DFT results

Formula  Space group  experiment  Method  Remark  Result
Heusler Co2FeGe  No. 225  a = 5.738 Å  vdW-DF-cx  -  lattice constant a 5.664 Å
YRh2  Fd-3m  a = 7.459 Å (C15 Cu2Mg type)  PBEsol  -  lattice constant a 7.442 Å
chalcopyrite AgInSe2  I-42d  a = 6.095, c = 11.69 Å (chalcopyrite, 298 K)  HSE06  -  lattice constant a 6.168 Å; lattice constant c 11.895 Å
barium samarium indium telluride (Ba2SmInTe5)  No. 36  a = 4.535, b = 20.151, c = 14.086 Å (153 K, diffraction, on the paper's own axes)  revPBE+D3  -  lattice constant a 4.536 Å; lattice constant b 19.972 Å; lattice constant c 13.992 Å
CrB-type YSi  -  a = 4.251, b = 10.526, c = 3.826 Å (on the paper's own axes)  BLYP  -  lattice constant a 4.340 Å; lattice constant b 10.681 Å; lattice constant c 3.897 Å
cotunnite-type SrH2  -  a = 6.382, b = 3.874, c = 7.322 Å (powder X-ray diffraction, on the paper's own axes)  HSE06  -  lattice constant a 6.347 Å; lattice constant b 3.843 Å; lattice constant c 7.296 Å
bcc Rb  -  a = 5.6 Å (bcc)  vdW-DF2  -  lattice constant a 5.542 Å
YCl3  C2/m  a = 6.92, b = 11.94, c = 6.44 Å (diffraction, on the paper's own axes)  revPBE+D3  -  lattice constant a 6.829 Å; lattice constant b 11.789 Å; lattice constant c 6.303 Å; cell angle β 111.17 degrees
rhenium boride (ReB4)  No. 194  a = 2.93, c = 10.815 Å (hexagonal, puckered boron layers linked by B2 dumbbells, 300 K, synchrotron powder XRD)  revTPSS  -  lattice constant a 2.908 Å; lattice constant c 10.800 Å
alpha-Mn2SiO4  -  a = 10.599, b = 6.253, c = 4.901 Å (neutron powder diffraction, on the paper's own axes)  BEEF-vdW  -  lattice constant a 10.757 Å; lattice constant b 6.302 Å; lattice constant c 4.967 Å
Cu2MgSiS4  Pmn21  a = 7.563, b = 6.448, c = 6.179 Å (single crystal, single-crystal X-ray diffraction, on the paper's own axes)  HSEsol  -  lattice constant a 7.519 Å; lattice constant b 6.381 Å; lattice constant c 6.139 Å
titanium boride (TiB)  No. 62  a = 6.14, c = 4.57 Å (polycrystal, Debye-Scherrer X-ray powder diffraction, on the paper's own axes)  r2SCAN+rVV10  -  lattice constant a 6.092 Å; lattice constant b 3.044 Å; lattice constant c 4.549 Å
gallium arsenide (GaAs)  -  a = 5.65 Å (unstrained)  r2SCAN  -  lattice constant a 5.666 Å
lanthanum gold antimonide (LaAuSb2)  No. 129  a = 4.436, c = 10.432 Å (diffraction)  vdW-DF3-opt2  -  lattice constant a 4.467 Å; lattice constant c 10.403 Å
Na2In2GeSe6  Cc  -  PBE  -  lattice constant a 12.838 Å; lattice constant b 8.413 Å; lattice constant c 13.115 Å; cell angle β 108.53 degrees
nickel sulfide (Ni3S2)  No. 155  a = 5.746, c = 7.134 Å (heazelwoodite, rhombohedral)  PBE+D3  D3 may have made this false  lattice constant a 5.661 Å; lattice constant c 7.043 Å
eulytine (Bi4Si3O12)  -  a = 10.287 Å (diffraction)  r2SCAN+rVV10  -  lattice constant a 10.243 Å
zircon-type BiVO4  -  a = 7.303, c = 6.458 Å (dreyerite, zircon type)  optB86b-vdW  -  lattice constant a 7.326 Å; lattice constant c 6.458 Å
rhombohedral B4C  -  a = 5.6, c = 12.12 Å (rhombohedral boron carbide, hexagonal axes, X-ray diffraction)  r2SCANh  -  lattice constant a 5.624 Å; lattice constant c 12.055 Å
spinel ZnCr2O4  -  a = 8.327 Å (spinel, X-ray diffraction)  r2SCAN+U  -  lattice constant a 8.330 Å
barium mercury sulfide (Ba2HgS5)  No. 62  a = 12.19, b = 8.677, c = 8.371 Å (293 K, diffraction, on the paper's own axes)  vdW-DF3-opt2  -  lattice constant a 12.161 Å; lattice constant b 8.575 Å; lattice constant c 8.309 Å
marcasite-type OsP2  Pnnm  a = 5.084, b = 5.874, c = 2.904 Å (120 K, diffraction, on the paper's own axes)  SCAN  -  lattice constant a 5.069 Å; lattice constant b 5.880 Å; lattice constant c 2.929 Å
scheelite-type PbWO4  No. 88  a = 5.45, c = 12.03 Å (H0_4)  HSE06  -  lattice constant a 5.500 Å; lattice constant c 12.116 Å
Co3S4  Fd-3m  a = 9.399 Å (cubic)  vdW-DF-cx  -  lattice constant a 9.194 Å
zirconium tin sulfide (ZrSnS3)  No. 62  a = 9.188, b = 3.717, c = 13.839 Å (295 K, diffraction, on the paper's own axes)  BEEF-vdW  -  lattice constant a 9.569 Å; lattice constant b 3.770 Å; lattice constant c 14.355 Å
K2Te  Fm-3m  a = 8.168 Å (antifluorite)  revPBE  -  lattice constant a 8.382 Å
Na2CdGe2Se6  No. 9  -  LAK  -  lattice constant a 7.678 Å; lattice constant b 13.417 Å; lattice constant c 12.384 Å; cell angle β 97.78 degrees
potassium indium selenide (KInSe2)  No. 15  -  optB88-vdW  -  lattice constant a 11.542 Å; lattice constant b 11.525 Å; lattice constant c 15.643 Å; cell angle β 99.86 degrees
awaruite (FeNi3)  -  a = 3.545 Å (AuCu3 I type (L1_2))  r2SCAN0  -  lattice constant a 3.544 Å
Ag7PbP3S12  P21/c  -  PBEsol  -  lattice constant a 10.679 Å; lattice constant b 9.756 Å; lattice constant c 20.991 Å; cell angle β 119.05 degrees
CaCl2-type CaBr2  No. 58  a = 6.584, b = 6.871, c = 4.342 Å (diffraction, on the paper's own axes)  vdW-DF3-opt2  -  lattice constant a 6.479 Å; lattice constant b 6.884 Å; lattice constant c 4.283 Å
iridium sulfide (IrS2)  No. 62  a = 19.791, b = 3.567, c = 5.624 Å (diffraction, on the paper's own axes)  RPBE  -  lattice constant a 20.206 Å; lattice constant b 3.626 Å; lattice constant c 5.725 Å